Crystal	Symmetry	System	Functional	Result	experiment
C4H5F3O3	P-1	-	HSE06+BSE	ground-state direct-exciton binding energy 4.281 eV; index of refraction at 589 nm (excitons included) 1.552	-
silver metasilicate	P212121	-	LDA	theoretical smallest direct gap 0.677 eV	-
CdLiYb	P-6m2	uniaxial [11-20] strain of -3%	r2SCAN	lattice constant a 4.932 Å; lattice parameter c 10.84 Å; density 6.521 g/cm^3; mean NN distance 2.959 Å; smallest first-neighbour distance of ytterbium 3.287 Å; distance from Yb to its farthest first-shell neighbor 3.620 Å	-
CoSe2	C2/m	-	HISS	volume 16.9 A^3/atom	CoSe2 (Pa-3): volume = 16.76 Å³/atom (diffraction)
B4InN5	Imm2	-	HSE06	theoretical energy gap 3.12 eV	-
krypton	Fm-3m	under 4 GPa pressure	HSE06+D3	theoretical smallest direct gap 9.022 eV	Kr (solid, Fm-3m) at ambient pressure: band gap = 11.7 eV
In5Br4I	C2/m	+3.6% shear strain between [001] and [010]	r2SCAN	strain energy 1.707 meV atom⁻¹; τ 0.406 GPa	-
ordered Fe3Sn0.5Si0.5	P4/mmm	spin polarization neglected	LDA (VWN)	electronic density of states near the Fermi level (within about 0.2 eV) 1.962 states/eV per atom	-